1. Ca2RuNbO7 [Ima2]: r2SCAN maximal altermagnetic spin-splitting energy 0.27 eV, mean altermagnetic band splitting 0.044 eV, stabilization energy of the best altermagnetic state over the best non-altermagnetic state 4.9 meV per magnetic atom
2. copper(II) oxysulfate [C2/c, #15]: r2SCAN+U ΔH_f -1.16 eV atom⁻¹; vs measured: Cu2O(SO4) (C2/m): formation enthalpy -917 kJ/mol, or -1.188 eV/atom (powder, 298.15 K, HCl solution calorimetry)